First-principles data

With EAM (force field), we obtain for L10 FeNi (space group P4/mmm) (+2.4% uniaxial strain along [001]) a volume per atom of 10 Å^3/atom. In experiments on unstrained FeNi (P4/mmm), the volume is 11.49 Å³/atom (diffraction).
Calculations on ordered Mg0.4Cd0.6S0.6Se0.4 (space group Imm2, #44) (-1% uniaxial deformation along [001]) with HSE06 yield a volume per atom of 26 Å^3/atom.
Calculations on NiAl4 (space group I4/m, #87) (ε_biax = +2.4% in the (001) plane) with PET-OMat-S (machine-learned potential) yield a volume per atom of 15 Å^3/atom.
Calculations on Ti3Fe2Pd (space group P4/mmm) with PET-OMat-S (machine-learned potential) yield a volume per atom of 14 Å^3/atom.
Calculations on VNi3Se4 (space group Imm2, #44) with r2SCAN yield a volume per atom of 19 Å^3/atom.
With PBEsol, we obtain for CoPt3Ni4 (space group Imm2, #44) (ε_biax = -1% in the (100) plane) a volume per atom of 12 Å^3/atom.
Calculations on In3S4 (space group Cmmm, #65) with r2SCAN-L yield a volume per atom of 23 Å^3/atom. Experiment gives In3S4 (Fd-3m) a volume of 22.02 Å³/atom (diffraction).
Calculations on ScZrNO2 (space group Imma, #74) with HSE06 yield a volume per atom of 12 Å^3/atom.
With PBEsol, we obtain for ordered MgSi0.25Ge0.75P0.5As1.5 (space group P1, #1) (-0.75% uniaxial deformation along [001]) a volume per atom of 24 Å^3/atom.
With r2SCAN, we obtain for Y4ZrN5 (space group I4/m) a volume per atom of 14 Å^3/atom.
With PBEsol, we obtain for ordered MnSn0.5Ge0.5 (space group I4mm, #107) (ε_biax = +2% in the (001) plane) a volume per atom of 15 Å^3/atom.
With PBEsol, we obtain for Co3P (space group I-4) a volume per atom of 10 Å^3/atom.